Q: What does vdW-DF3-opt1 give for orthorhombic Mg2Ca2AsS2Cl in Imm2, No. 44?
A: The computed energy band gap is 1.74 eV.

Q: What does TPSSh give for monoclinic AuAgSr2O4 in C2/m, No. 12?
A: The computed energy band gap is 1.48 eV.

Q: What does HSE06 give for orthorhombic Pd3Na2 in Immm, No. 71?
A: The computed energy band gap is 0.00 eV.

Task: estimate the r2SCAN+D4 result for Cs2Sb2SeTe3 in P1.
Answer: computed energy band gap 1.46 eV

Task: estimate the TPSSh result for alpha-PbO2-type GeO2.
Answer: computed energy band gap 3.32 eV
Experimentally, GeO2 (rutile, P42/mnm) has a band gap of 4.68 eV (10 K, optical absorption).

Task: estimate the HSE06 result for monoclinic TiW2C2Si in Cm, No. 8.
Answer: computed energy band gap 0.00 eV

Task: estimate the HSE06 result for tetragonal B2NP in P-4m2, No. 115 (-2% [001] uniaxial strain).
Answer: computed energy band gap 1.38 eV

Task: estimate the r2SCAN result for trigonal SnSi3 in P3m1, No. 156.
Answer: computed energy band gap 0.00 eV

Task: estimate the QSGW result for triclinic AlPS2TeSe in P1, No. 1 ((1,1) superlattice).
Answer: computed energy band gap 2.75 eV

Task: estimate the PBEsol result for orthorhombic BiAuRb2 in Cmcm, No. 63.
Answer: computed energy band gap 0.88 eV

Task: estimate the HSE06 result for tetragonal K2Mg2AsBi in P4mm, No. 99.
Answer: computed energy band gap 1.19 eV

Task: estimate the mBEEF result for Sc2Ru3Ir in R-3m (on the lattice of Sc2Fe3Ir).
Answer: computed energy band gap 0.00 eV